[PET-OMat-S (machine-learned potential)] Cu2Sb-type manganese aluminum germanide in #129, under 10 GPa pressure: average volume per atom = 13.8 Å³/atom; vs lab value: MnAlGe (P4/nmm) at ambient pressure: volume = 15.15 Å³/atom (diffraction)
[r2SCAN+rVV10] GaNiTi2 in #123: average volume per atom = 14.2 Å³/atom
[DFT-r2SCAN] AlIn2N3 in Imm2: average volume per atom = 13.7 Å³/atom
[DFT-PBEsol] AgCdYCa in #216: average volume per atom = 24.4 Å³/atom
[DFT-r2SCAN] SnGe3C2 in P3m1, at 7.5 GPa: average volume per atom = 15.9 Å³/atom
[GFN1-xTB (tight binding)] InAl3As4 in P-43m, -1.6% uniaxial strain along [001]: average volume per atom = 22.5 Å³/atom
[DFT-r2SCAN] Zn2ScLa in #123: average volume per atom = 22.1 Å³/atom
[OFR2] α-silver gallium oxide: average volume per atom = 11.9 Å³/atom; vs lab value: AgGaO2 (Pna21): volume = 13.59 Å³/atom (293 K, diffraction)
[WC] GaLiY in #194, under 4 GPa pressure: average volume per atom = 19.2 Å³/atom
[PET-OMAD-S (machine-learned potential)] Cu7Si in #225, -1% axial strain in the [110] direction: average volume per atom = 11.4 Å³/atom
[MACE-MPA-0 (machine-learned potential)] BaNaSF in #129, +1.2% axial strain in the [001] direction: average volume per atom = 23.4 Å³/atom
[DFT (LDA)] GaSCl in #11: average volume per atom = 22.0 Å³/atom